Within PBEsol, VRu5ZrN7 [R3m] (at the lattice parameters of VTi5ZrN7) is found to have a net magnetic moment μ of 0.1 μ_B/atom. Within WC, LuAu2 [P6/mmm] is found to have a volume per atom of 20 A^3/atom. Within HSE06, W2Co3Cu [R-3m] (at the lattice parameters of Nb2Co3Cu) is found to have a computed bandgap energy of 0.0 eV. AuNi2InSb [P3m1] was studied in PET-OMat-S (machine-learned potential), where its compression modulus equals 110 GPa. Within sX-LDA, BaMgYTaO6 [F-43m] is found to have a computed bandgap energy of 4.3 eV. VCo3 [Pm-3m] (+2.4% biaxial strain in the (001) plane) was studied in LDA, where its density of electronic states g(E) within roughly 0.2 eV on either side of the Fermi level equals 0.933 states/eV per atom, its average vF equals 2.677 10⁵ m/s, its strain energy equals 16.19 meV/atom and its mean biaxial stress (tension positive) equals 10.23 GPa. In experiments on PdTe (P63/mmc), the volume is 21.17 Å³/atom (diffraction). kotulskite (palladium monotelluride) was studied in r2SCAN, where its volume per atom equals 22 A^3/atom. Within TM, PtPdSn4 [P4/mmm] (remark: doubtful: it includes the strain energy of another functional's geometry) is found to have a formation energy of -0.5 eV/atom. Within r2SCAN, Sr3Mg2Ag2Sb4 [P-3m1] is found to have an elastic-constant Debye temperature TD of 255.9 K. Ti2Si3C5 [I-4m2] (on the lattice of Hf2Si3C5) was studied in PBEsol+DMFT, where its largest long-lived d-shell local moment in the paramagnetic state equals 0.060 Bohr magnetons and its largest instantaneous d-electron local moment equals 1.453 Bohr magnetons. Within HSE06, Pb3SeTe2 [Cmmm] (8 GPa) is found to have a computed bandgap energy of 0.0 eV. Rh3Ni3Cu2Al8 [P4/mmm] was studied in HSE06, where its formation energy equals -0.8 eV/atom. Within WC, Pd2AgCu2In [P-6m2] (12 GPa) is found to have a density of electronic states g(E) within roughly 0.2 eV on either side of the Fermi level of 0.350 states/eV per atom. VWAs2 [Pmc21] was studied in PBEsol, where its density of electronic states g(E) within roughly 0.2 eV on either side of the Fermi level equals 0.629 states/eV per atom, its Voigt–Reuss–Hill shear modulus equals 96.82 GPa, its Young's modulus E in the Hill approximation equals 246.3 GPa, its ν (Hill average) equals 0.272, its vL (polycrystal) equals 5.449 km/s and its transverse acoustic velocity vT in polycrystalline form equals 3.049 km/s. LuGaCl6 [C2] (at the lattice parameters of InGaCl6) was studied in r²SCAN+D3(BJ), where its median ħω of optical transitions equals 9.532 eV. PdGaF6 [P-1] was studied in PBEsol, where its density of electronic states g(E) within roughly 0.2 eV on either side of the Fermi level equals 0.599 states/eV per atom.